DFT results

Tl2Zr(BO3)2 [R-3m] | r²SCAN+rVV10 | density: 6.68 g cm⁻³ | ΔE vs. competing phases: 0 meV atom⁻¹ | cohesive energy: 6.15 eV/atom
AgFeV2O7 [P-1] | r²SCAN+U | volume per atom: 12.9 Å^3/atom; vs experiment: volume = 12.93 Å³/atom (293 K, diffraction)
Ni2Pd4CuZn [P4/mmm], double counting: fixed, kelvin: 600 | PBEsol+DMFT at 600 K with a fixed double counting | relative DMFT spectral weight of the magnetic ions at the poorer gap edge (taken as 0 for no gap or a gap set by a wide band): 0.0 %
V2CN [P63/mmc] | r²SCAN | shear modulus: 213 GPa | E: 512 GPa
Mn3Pd2F10 [P2_1/c] | r²SCAN+U | volume per atom: 13.5 Å^3/atom
Li2MgMnF6 [R3] | r²SCAN+U | density: 3.29 g cm⁻³ | ΔE vs. competing phases: 19 meV atom⁻¹
Rb2BaPt2Te4 [Immm] | r²SCAN+rVV10 | volume per atom: 33.0 Å^3/atom
C-type ytterbium pyrosilicate | r²SCAN | volume per atom: 12.7 Å^3/atom; vs experiment: volume = 12.62 Å³/atom (diffraction)
NaTa3O8 [I-4] | HSE06 | theoretical VBM–CBM gap: 4.47 eV
KCN (potassium cyanide) [R3m] | r²SCAN | formation energy per atom: -0.37 eV/atom; vs experiment: KCN (Fm-3m): formation enthalpy = -113 kJ/mol (298 K)
Sr6WMoO12 [R-3] | r²SCAN | formation energy per atom: -2.91 eV/atom
Eu2Zn2S3F2 [I-4m2] | PBE | formation energy per atom: -2.06 eV/atom